Computed values

compound	space group	system	theory	theoretical band gap [eV]	measured
MgGeN2	R-3m	-0.5% uniaxial strain along [11-20]	HSE06@PBE	3.6	MgGeN2 (Pna21): band gap 4.28 eV (film, optical transmittance)
HfCuNi	I4mm	-	HSE06	0.0	-
CsBi2F7	#65	external pressure of 2.5 GPa	r²SCAN0	5.9	-
AlGeO3	P-31m	at 10 GPa	GW (G₀W₀@r²SCAN)	7.0	-